{"compound": "BiSb2ScSe2Te4", "system": "2D slab", "method": "HSE06 hybrid DFT", "theoretical VBM–CBM gap [eV]": 1.28}
{"compound": "β-Mn2V2O7", "space_group": "C2/m", "system": "+2% biaxial strain in the (100) plane", "method": "B3LYP", "theoretical VBM–CBM gap [eV]": 1.75, "measured": "unstrained Mn2V2O7 (beta, monoclinic thortveitite-like, C2/m): band gap = 1.75 eV (powder, UV-vis diffuse reflectance)"}
{"compound": "HgF2 (mercuric fluoride)", "space_group": "No. 225", "method": "HSE06@PBE", "theoretical VBM–CBM gap [eV]": 2.96}
{"compound": "CoAgCu2 intermetallic", "space_group": "No. 123", "system": "at 2.5 GPa", "method": "r²SCAN+rVV10", "remark": "doubtful", "average Fermi velocity [10⁵ m/s]": 4.786}
{"compound": "ordered Hf0.25Zr0.75O2", "space_group": "No. 115", "system": "-0.75% biaxial strain in the (001) plane", "method": "GGA-PBE", "volume per atom [Å³/atom]": 11.4}
{"compound": "ordered In0.5Ga0.5Te", "system": "2D slab", "method": "GGA-PBE", "theoretical VBM–CBM gap [eV]": 1.25}
{"compound": "antifluorite magnesium stannide", "space_group": "No. 225", "system": "at 3 GPa", "method": "GGA-PBE", "volume per atom [Å³/atom]": 24.7, "measured": "Mg2Sn (Fm-3m) at ambient pressure: volume = 25.80 Å³/atom (diffraction)"}
{"compound": "NbWReS6", "system": "sheet, +1% uniaxial strain in its plane, at right angles to a shortest lattice vector", "method": "LDA (VWN)", "theoretical VBM–CBM gap [eV]": 1.25}
{"compound": "Sr2HfRuO6", "space_group": "P4/mbm", "system": "+2% biaxial strain in the (001) plane", "method": "r2SCAN meta-GGA", "electronic DOS in a window of about ±0.4 eV centered on the Fermi energy [states/eV per atom]": 0.420, "elastic strain energy [meV/atom]": 10.21, "average in-plane normal stress (+ tensile, − compressive) [GPa]": 6.274}
{"compound": "Ge2Ni2O7", "space_group": "No. 12", "method": "PBE+U", "maximum local spin moment [μB]": 1.550}
{"compound": "TiNbAlC", "space_group": "P-6m2", "system": "-1% biaxial strain in the (0001) plane", "method": "optB88-vdW", "electronic DOS in a window of about ±0.2 eV centered on the Fermi energy [states/eV per atom]": 0.340, "elastic strain energy [meV/atom]": 3.083, "average in-plane normal stress (+ tensile, − compressive) [GPa]": -3.512}
{"compound": "Pb2HfSnO6", "space_group": "Pmm2", "system": "+2% biaxial strain in the (010) plane", "method": "GGA-PBE", "volume per atom [Å³/atom]": 14.8}
{"compound": "ordered PbS0.2Se0.8", "space_group": "No. 139", "method": "GGA-PBE", "lowest optical-branch frequency at the BZ center (negative for an imaginary mode) [cm⁻¹]": -34.32}
{"compound": "SnSiGe2", "space_group": "P3m1", "system": "P3m1 order with 100% unlike pairs", "method": "r2SCAN meta-GGA", "remark": "doubtful: it includes the strain energy of another functional's geometry", "energy relative to the ordered P31m structure [meV/atom]": 2.227}
{"compound": "Sn4Hg2Se3Te3", "space_group": "P2/m", "system": "at 4 GPa", "method": "optB88-vdW", "electronic DOS in a window of about ±0.4 eV centered on the Fermi energy [states/eV per atom]": 0.304}
{"compound": "Ta2NbAsO10", "space_group": "Amm2", "system": "+3% biaxial strain in the (001) plane, other dimensions held", "method": "GGA-PBE", "remark": "doubtful", "elastic strain energy [meV/atom]": 17.61}
{"compound": "ordered Sc0.5Al0.5N", "space_group": "No. 8", "system": "-0.5% biaxial strain in the (010) plane", "method": "PET-MAD-S 1.6+D3(BJ) (machine-learned potential)", "volume per atom [Å³/atom]": 12.1}
{"compound": "ordered Hf0.5Zr0.25Ti0.25Si", "space_group": "No. 6", "system": "+0.75% shear strain between [010] and [001]", "method": "GGA-PBEsol", "theoretical VBM–CBM gap [eV]": 0.00}
{"compound": "ordered Ba0.5Ca0.5HfO3", "space_group": "No. 123", "system": "on the lattice of BaSrHf2O6", "method": "r2SCAN meta-GGA", "remark": "doubtful", "reciprocal of the direction-averaged inverse hole effective mass [m₀]": 1.292}
{"compound": "Ru11Pt", "space_group": "Pmm2", "method": "LAK", "electronic DOS in a window of about ±0.4 eV centered on the Fermi energy [states/eV per atom]": 0.838}
{"compound": "Mg5ZnSSe5", "space_group": "Pm", "method": "GGA-PBE", "theoretical lowest direct band-gap energy E_dir [eV]": 2.176}
{"compound": "ZnSiO3 (zinc metasilicate)", "space_group": "No. 57", "method": "r2SCAN meta-GGA", "volume per atom [Å³/atom]": 13.9, "measured": "ZnSiO3 (C2/c): volume = 11.05 Å³/atom (diffraction)"}
{"compound": "HfZr2SnS8", "space_group": "C2/m", "system": "-1.5% biaxial strain in the (001) plane", "method": "GGA-PBE", "lattice constant a [Å]": 12.58, "lattice constant b [Å]": 7.298, "unit-cell parameter c [Å]": 7.419, "density ρ [g/cm3]": 4.340, "average nearest-neighbor distance ⟨dNN⟩ [Å]": 2.563, "shortest Sn–X distance (X in the first shell) [Å]": 2.603}
{"compound": "ordered In0.75Ga0.25Se", "space_group": "No. 6", "method": "PBE+D3(BJ)", "lattice constant a [Å]": 6.883, "lattice constant b [Å]": 3.964, "unit-cell parameter c [Å]": 16.47, "density ρ [g/cm3]": 5.397, "average nearest-neighbor distance ⟨dNN⟩ [Å]": 2.589, "interaxial angle β in the conventional cell [degrees]": 90.10}